Simulation summary

crystal  space group  system  lab value  theory  remark  result
rutile-type SiO2  -  -  optical gap = 8.75 eV (single crystal, 290 K, optical absorption threshold)  GGA-PBE  -  computed band gap E_g 5.07 eV
tetragonal BaSnO2  P4mm  (001) plane strained biaxially by -0.75%  -  LDA  doubtful: it relaxed to a cell whose proportions differ from the given one's by over 8%  cell volume per atom 17.3 Å³/atom
monoclinic YSc4In3N8  Pm  (001) plane strained biaxially by -1%  -  GGA-PBEsol  -  longest In–X distance (X = first-shell neighbor) 2.381 angstrom; ε_zz (z normal to the (001) plane) 0.542 %
hexagonal Ru6MoSi6  P6/mmm  -  -  GGA-PBE  -  electronic density of states near the Fermi level (within about 0.4 eV) 0.696 states/eV per atom
Cd2Zn3Se4Te  Imm2  +1.5% biaxial strain in the (001) plane  -  GGA-PBE  -  cell volume per atom 27.4 Å³/atom
trigonal La2O3  P-3m1  (10-10) plane strained biaxially by +1.2%  -  LDA  -  lowest optical phonon frequency at Γ (imaginary shown as negative) 105.8 cm^-1
ScSn2TaO6  Amm2  -  -  r²SCAN  -  average electron effective mass 0.39 mₑ
cubic Li2AuSn  F-43m  (111) plane strained biaxially by +1.2%  -  GGA-PBEsol  -  computed band gap E_g 0.00 eV
tetragonal K3BiNb2O9  P4mm  (001) plane strained biaxially by +3.6%  -  GGA-PBE  -  ε_zz (z normal to the (001) plane) -0.718 %
Si3C2Ge  P3m1  -  -  rev-vdW-DF2  -  cell volume per atom 13.9 Å³/atom
trigonal ReSSe  P3m1  -  ReSSe (alloy, P-1): optical gap = 1.39 eV (exciton peak in optical absorption)  r²SCAN  -  computed band gap E_g 0.00 eV
rhombohedral Te3MoO12  R-3  +1% equibiaxial strain in (0001), other strain components zero  -  optB88-vdW  -  elastic strain energy 1.659 meV/atom; mean in-plane stress (negative in compression) 2.023 GPa
trigonal TaWMo2Se8  P3m1  (0001) plane strained biaxially by -1%  -  GFN1-xTB (tight binding)  -  cell volume per atom 19.0 Å³/atom
Ge4P2BrCl  -  nanosheet, uniaxial strain ε_yy = +3%, y in-plane and ⊥ shortest lattice vector  -  GGA-PBEsol  -  lattice parameter a 3.687 angstrom; b-axis lattice constant 4.561 angstrom; ⟨d_NN⟩ 2.462 angstrom; z_max − z_min of the atomic positions 8.279 angstrom; minimum distance from P to its nearest neighbors 2.399 angstrom; longest P–X distance (X = first-shell neighbor) 2.467 angstrom
cubic perovskite PbZrO3  -  -  -  MACE-MPA-0 (machine-learned potential)  without LO-TO splitting  maximum zone-center phonon frequency (no LO-TO splitting) 522 cm^-1
tetragonal PdPb2  I4/mcm  (001) plane strained biaxially by +1%  -  optB86b-vdW  -  electronic density of states near the Fermi level (within about 0.2 eV) 0.491 states/eV per atom; elastic strain energy 1.748 meV/atom; mean in-plane stress (negative in compression) 1.177 GPa
zinc-blende InSb  -  -  volume = 33.85 Å³/atom (diffraction)  r²SCAN  -  cell volume per atom 35.2 Å³/atom
rhombohedral La2ZrCo10Ni6  R3m  -  -  GGA-PBE  -  net magnetization 0.76 μ_B/atom
orthorhombic Cs2PbCdBr6  Pmm2  uniaxially strained by +1.2% along [010]  -  LDA  -  elastic strain energy 0.647 meV/atom; σ (uniaxial, tension positive) 0.544 GPa
tetragonal VAl2  I4/mmm  -  -  GGA-PBEsol  not the ground state  volumetric mass density 4.008 g cm⁻³; ⟨d_NN⟩ 2.620 angstrom; lattice parameter a 3.036 angstrom; c lattice constant 9.434 angstrom; average nearest-neighbor distance at the 14-coordinate V site 2.824 angstrom
rhombohedral Sn3SSe5  R3  (0001) plane strained biaxially by +1.5%  -  PBE+D3(BJ)  -  average electron effective mass 0.27 mₑ
trigonal HgHfNSb  P3m1  -  -  GGA-PBE  -  formation energy 0.23 eV atom⁻¹
Ni7Au  P4/mmm  -4.5% biaxial strain in the (001) plane  -  EAM (force field)  -  elastic strain energy 33.24 meV/atom; mean in-plane stress (negative in compression) -11.10 GPa
NbFe3  Fm-3m  -  -  SevenNet-l3i5 (machine-learned potential)  -  formation energy -0.11 eV atom⁻¹